First-principles data

rock-salt BaS (space group Fm-3m) was studied in PBE+SOC, where its G_VRH equals 24.96 GPa, its isotropic Young's modulus in the Voigt–Reuss–Hill (VRH) scheme equals 62.72 GPa, its C11 equals 94.14 GPa, its C12 equals 17.26 GPa, its C44 equals 18.57 GPa and its Poisson's ratio νH in the Hill approximation equals 0.256.
Within DFT (PBEsol), Y₂Sc₂InN₅ (space group R3m, rhombohedral) (+1% biaxial strain in the (0001) plane) is found to have a (0001) out-of-plane strain of -0.539 %.
ordered In₀.₅Ga₀.₂₅Al₀.₂₅P (space group Fmm2, orthorhombic) was studied in PET-OMat-S+D3(BJ) (machine-learned potential), where its volume equals 22.7 Å^3/atom.
CuSn₃O₄ (space group P4mm, tetragonal) (-0.8% biaxial strain in the (001) plane) was studied in PBE+D3(BJ), where its electronic DOS in a window of about ±0.2 eV centered on the Fermi energy equals 0.211 states/eV per atom, its strain energy equals 1.379 meV/atom and its average in-plane stress (tensile positive) equals -1.590 GPa.
Within MS2, orthorhombic copper(II) telluride (remark: doubtful: it includes the strain energy of another functional's geometry) is found to have a formation energy per atom of -0.08 eV per atom. Measurements on it find a formation enthalpy of -23.5 kJ/mol, or -0.122 eV per atom (give or take 0.016, at 298 K, from the electromotive force of cells).
InTeI (space group P2₁/c, monoclinic) (on the lattice of AuTeI) was studied in optB88-vdW, where its calculated direct band gap equals 0.980 eV.
monoclinic niobium ditelluride was studied in PBE+D3(BJ), where its formation energy per atom equals -0.47 eV per atom.
Within HSE06@PBE, CsGe₃P₃ (space group Pmc2₁, orthorhombic) is found to have a calculated VBM–CBM gap of 1.30 eV.